Calculated properties

According to SG4, a 2D form of AuTlBr4 (C2/m) (3 layers) has an EA of 5.65 eV.
According to TM, Er substituting for Lu in zircon-type lutetium orthovanadate (1 in 6) has a total magnetization of the cell of 3 μ_B and a maximum site-projected spin moment of 2.913 μ_B.
According to DFT (PBEsol), a neutral Cs vacancy in Cs2ScCoBr6 (P-3m1) (30-atom cell) has a total magnetization of the cell of 7 μ_B and a maximum site-projected spin moment of 2.042 μ_B.
According to DFT (PBEsol), a neutral Zn vacancy in BaSrAg2Zn2 (P-3m1) (24-atom cell) has a mean density of states in a window of roughly ±0.4 eV centred on EF of 0.623 states/eV per atom.
According to hybrid DFT (HSE06), a NbPd2(100) slab (I4/mmm) (6.7 Å film) (remark: doubtful: it includes the strain energy of another functional's geometry) has a surface energy σ of 2.54 J m⁻².
According to MACE-MPA-0 (machine-learned potential), copper germanium telluride (Cmc21) has a Voigt–Reuss–Hill shear modulus of 16.07 GPa, a Young's modulus (Voigt–Reuss–Hill average) of 42.90 GPa, a max. Γ phonon freq. (computed cell) of 195.3 1/cm, a Poisson's ratio (Voigt–Reuss–Hill average) of 0.335, a polycrystalline longitudinal elastic wave velocity vl of 3.340 km s⁻¹ and a polycrystalline shear wave velocity of 1.664 km s⁻¹.
At the TM level, HfTaNb2C4 (R3m) (remark: doubtful: it includes the strain energy of another functional's geometry) shows a ΔEf of -0.80 eV atom⁻¹.
According to hybrid DFT (HSE06), MgHgPbSiP4 (I-4) has a mean atomic volume of 23.6 Å3/atom.
At the HSEsol level, a ScInS2(11-20) slab (P63/mmc) (9.2 Å film) shows a calculated minimum vertical band gap of 1.852 eV.
According to DFT (PBEsol), Hf3Au2CuAl3 (P-62m) (remark: without LO-TO splitting) has a top zone-centre optical mode of 341 1/cm.
According to DFT (PBEsol), a SrRuFeO6(11-20) slab (P312) (7.6 Å film) (remark: doubtful) has a valence band maximum below the vacuum level of 5.92 eV.
According to DFT (LDA), a neutral As vacancy (4-fold site) in KMg2Cd2As3 (R-3m) (32-atom cell, from the pure elements) has a formation energy E_f of 2.07 eV.
At the hybrid DFT (HSE06) level, Ni substituting for Pd in LaPdAl11 (C2/m) (1 in 4) (remark: doubtful: it includes the strain energy of another functional's geometry) shows a substitution energy of 0.86 eV.
At the hybrid DFT (HSE06) level, Ba5InSi2 (I4/mcm) shows a mean density of states in a window of roughly ±0.4 eV centred on EF of 0.697 states/eV per atom.
At the DFT (PBEsol) level, Co substituting for Pt in TiMnPtAl (F-43m) (1 in 8) (remark: doubtful: the moment doesn't fit the electron count, so bands are partly filled on this k-mesh) shows a total magnetization of the cell of 0.778 μ_B and a maximum site-projected spin moment of 0.362 μ_B.
At the MACE-MPA-0 (machine-learned potential) level, CaPbTe2 (P4/mmm) shows a C44 of 15.89 GPa, a Poisson's ratio (Voigt–Reuss–Hill average) of 0.256, a polycrystalline longitudinal elastic wave velocity vl of 3.284 km s⁻¹, a polycrystalline shear wave velocity of 1.880 km s⁻¹ and a Debye temperature (elastic) of 191.2 K.
According to DFT (r2SCAN), IrPdGe (P4/nmm) has a ΔEf of -0.27 eV atom⁻¹.
According to hybrid DFT (HSE06), a WPd12(001) slab (Im-3) (11.0 Å film) has a calculated bandgap of 0.00 eV.
According to hybrid DFT (HSE06), NiCuF6 (R-3) (remark: doubtful) has a total magnetic moment per atom of 0.12 μB/atom.
At the TM level, Sb substituting for Ge (site 4 of 4) in Sn5Ge7 (P-4m2) (1 in 14) (remark: doubtful: it includes the strain energy of another functional's geometry) shows a substitution energy of 0.55 eV.
According to DFT (r2SCAN), Co3PdNi6 (P21/m) has a bulk modulus B0 of 216 GPa.
According to AM05, Ge substituting for C (site 3 of 3) in Sn3Si4C3 (P1) (1 in 9) (remark: doubtful: it includes the strain energy of another functional's geometry) has a substitution energy of -0.20 eV.
At the DFT (r2SCAN) level, ZrTaNb (Cm) shows a lattice parameter a of 8.224 angstrom, a lattice parameter b of 4.751 angstrom, a lattice constant c of 2.995 angstrom, a crystallographic density Dx of 10.36 g cm⁻³, a nearest-neighbor distance averaged over all atoms of 2.867 angstrom and a mean nearest-neighbour (NN) distance of zirconium for a coordination number of 14 of 3.122 angstrom.
At the PET-OMat-S (machine-learned potential) level, a neutral As-on-Ni antisite defect in niccolite (nickel arsenide) (32-atom cell, Ni-rich) shows a formation energy E_f of 2.59 eV.
According to DFT (PBEsol), Y substituting for Hf (4-fold site) in Hf6PdAs2 (P31m) (1 in 18) has a substitution energy of 0.54 eV.
According to EAM (force field), D024 ZrPd3 (P63/mmc) has a mean atomic volume of 17.1 Å3/atom. When it is measured, the volume is 15.74 Å³/atom (diffraction).
At the DFT (PBEsol) level, a KLi2AsBr6(10-10) slab (R-3) (7.7 Å film) shows a nearest-neighbor distance averaged over all atoms of 2.571 angstrom, a film thickness measured between the outermost atomic centers of 9.352 angstrom and a minimum nearest-neighbour distance of 2.404 angstrom.
At the OFR2 level, a neutral Sb vacancy in ordered ZrSb0.5As0.25P0.25 (P-3m1) (32-atom cell, from the pure elements) (remark: doubtful: it includes the strain energy of another functional's geometry) shows a formation energy E_f of 3.59 eV.
According to hybrid DFT (HSE06), K substituting for Mo in molybdenum phosphide (P3m1) (1 in 18) has a mean density of states in a window of roughly ±0.4 eV centred on EF of 0.296 states/eV per atom.
At the hybrid DFT (HSE06) level, a Mg2PdSn2(001) slab (I41/amd) (9.8 Å film) (remark: doubtful: it includes the strain energy of another functional's geometry) shows a surface energy σ of 0.81 J m⁻².
According to DFT (LDA), an YZnAsO(11-20) slab (R-3m) (5.9 Å film) has a valence band maximum below the vacuum level of 4.38 eV.
At the hybrid DFT (HSE06) level, a ZrAuGa(110) slab (Pnma) (6.9 Å film) shows a mean density of states in a window of roughly ±0.2 eV centred on EF of 0.447 states/eV per atom.